DFT results

We ran HISS on a tetragonal Sc-Zr-Zn compound ScZr₂Zn₅(100) slab (I4/mmm) (thickness t = 8.9 Å) and found that its calculated energy gap is 0.00 eV. When TiFeSi (Pnma) is calculated with HSEsol, the average DOS within approximately ±0.4 eV of the Fermi level is 0.134 states/eV per atom. When the (11-20) surface of SrIn2SnO6 (R-3) (11.1 Å film) is calculated with HSE06, the ionization potential (IP) is 7.41 eV. We ran MACE-MPA-0 (machine-learned potential) on Na2UO4 (Pbam) and found that its V/N is 14.6 Å³/atom. Measurements on Na2UO4 (Pccn) find a volume of 14.49 Å³/atom (diffraction).